Computed values

Rh (space group Fm-3m), (465) surface plane, off-cut from (111), not reconstructed by DFT-PBEsol (remark: not checked against measurements) -> work function 5.06 eV; vs experiment: Rh (Fm-3m): work function 4.98 eV (thermionic emission)
NiSi (space group Pnma), (001) surface plane, outer planes as cut: Si/Ni/Ni/Si at depths of 0.0/0.6/1.3/1.9 Å, axes: 5.2 × 3.4 × 5.6 Å by r2SCAN+rVV10//rev-vdW-DF2 (remark: not checked against measurements) -> work function 4.64 eV; vs experiment: NiSi (Pnma): work function 4.7 eV
bare cubic TaN(100), distorted by r2SCAN+rVV10 (remark: the thin slab distorts; the surface is metastable, as it has a lower form) -> work function 3.35 eV
IrSi (space group Pnma), (100) surface plane, outer planes as cut: Si/Ir2/Si/Si at depths of 0.0/1.0/2.0/2.8 Å, axes: 5.6 × 3.3 × 6.3 Å by r2SCAN+rVV10//rev-vdW-DF2 (remark: not checked against measurements) -> work function 5.06 eV; vs experiment: IrSi (Pnma): work function 5.08 eV (photoemission in UHV)
Ru (space group Fm-3m), (110) surface plane, surface relaxed with 1×1 periodicity, 16.1 Å slab terminated at a 1.34 Å interplanar gap by DFT-r2SCAN -> work function 4.36 eV; vs experiment: Ru (hcp, P63/mmc): work function 4.52 eV (photoelectric)
VAl₃ (space group I4/mmm), (211) surface plane, outer planes as cut: Al/V/Al/Al at depths of 0.0/0.4/0.8/1.2 Å, axes: 3.8 × 3.8 × 8.3 Å by r2SCAN+rVV10//rev-vdW-DF2 (remark: not checked against measurements) -> work function 4.11 eV
Ni2Al3 (space group P-3m1), (10-11) surface, outer planes as cut: Ni/Ni/Al/Al2 at depths of 0.0/0.1/1.4/1.5 Å, axes: 4.0 × 4.0 × 4.9 Å by rev-vdW-DF2 (remark: not checked against measurements) -> work function 4.63 eV
Mo (space group Im-3m), (533) surface plane, off-cut from (211), not reconstructed by r2SCAN+rVV10 on rescaled PBEsol geometries (remark: not checked against measurements) -> work function 4.13 eV; vs experiment: Mo (Im-3m): work function 4.28 eV (contact potential)